rVV10 run on Mo3S3Se2Te [P3m1], +1.6% uniaxial strain along [1-100], other dimensions held (remark: without LO-TO splitting) finished: highest-frequency Γ mode without LO–TO splitting = 416 cm-1
r²SCAN run on SrSeO4 [I41/a], -2.25% biaxial strain in the (001) plane, other dimensions held finished: static dielectric constant κ = 8.9
PET-MAD-S 1.6+D3(BJ) (machine-learned potential) run on paraelectric Al2BaO4, uniaxial [1-100] strain of -1.5% finished: volume = 14.6 Å3/atom [experimental value: unstrained Al2BaO4 (P6322): volume = 14.82 Å³/atom (diffraction)]
PBEsol run on Zn3PbSe2Te2 [No. 8] finished: CBM effective mass = 0.18 mₑ
r²SCAN+D3(BJ) run on RbTaOIBr3 [P1] finished: CBM effective mass = 1.62 mₑ
r²SCAN run on SnSi2Ge3 [No. 119], uniaxial [001] strain of +2% finished: strain energy = 2.858 meV per atom, stress along the uniaxial loading direction (positive for tension) = 2.057 GPa
PBEsol run on antiperovskite InEr3C [No. 221] (remark: not the ground state) finished: volume = 22.6 Å3/atom
r²SCAN run on GaZnY2 [No. 38] finished: volume = 23.6 Å3/atom
r²SCAN run on HfSb2 [No. 129], [110]–[001] shear strain: +2.25% finished: DOS within ~0.2 eV of E_F = 0.341 states/eV per atom, strain energy = 0.969 meV per atom, shear stress component = 0.540 GPa
HSE06 run on SnIn2MgAs4 [No. 121], at 1 gigapascals finished: calculated smallest direct gap = 0.941 eV
r²SCAN run on Zn3Ta [No. 187], lattice fixed to that of TaAu3 finished: ρ(300 K) = 39.2 μΩ cm
GFN1-xTB (tight binding) run on BAl3P3As [No. 25] finished: polycrystalline shear modulus in the Voigt-Reuss-Hill approximation = 37.51 GPa, VRH-averaged elastic modulus E = 98.13 GPa, Voigt-Reuss-Hill Poisson ratio ν_VRH = 0.308, empirically predicted hardness H_V = 5.664 GPa, v_L (polycrystal) = 6.905 km/s, transverse acoustic velocity v_T in polycrystalline form = 3.637 km/s